First-principles data

| Crystal | Symmetry | System | Theory | Cell volume per atom [Å^3/atom] | observed |
|---|---|---|---|---|---|
| low cristobalite (O2Si) | - | - | vdW-DF-C09 | 12 | volume = 14.27 Å³/atom (296 K, diffraction) |
| Hf3ReS4Se4 | P3m1 | P = 4 GPa | PBE+D3(BJ) | 20 | - |
| CdSnTe2 | P4/nmm | P = 4 GPa | DFT (LDA) | 27 | - |
| AsGa | - | - | GFN1-xTB (tight binding) | 24 | volume = 22.59 Å³/atom (diffraction) |